monoclinic Ti₃VCr₂N₆ (C2/m)
functional: SevenNet-0 (machine-learned potential)
volume: 9.1 A^3/atom

In2GaAs3 (Imm2)
functional: DFT (PBEsol)
volume: 26.2 A^3/atom

rhombohedral CsMg₂Cd₂P₃ (R3̄m)
functional: r2SCAN meta-GGA
volume: 25.5 A^3/atom

CsRb3Ca4As2Sb2 (I4mm)
functional: vdW-DF2
volume: 40.6 A^3/atom

cubic CaYCuSi (F4̄3m)
functional: PBEsol+SOC
volume: 20.9 A^3/atom

monoclinic aluminum orthophosphate (P2₁)
functional: r2SCAN meta-GGA
volume: 15.3 A^3/atom
measured: AlPO4 (P3221): volume = 12.88 Å³/atom (298 K, diffraction)

Mg2ScPd2 (C2/m), +0.8% uniaxial strain along [001]
functional: MS-B86bl
volume: 17.9 A^3/atom

cubic MgTlBi (F4̄3m)
functional: DFT (PBEsol)
volume: 29.3 A^3/atom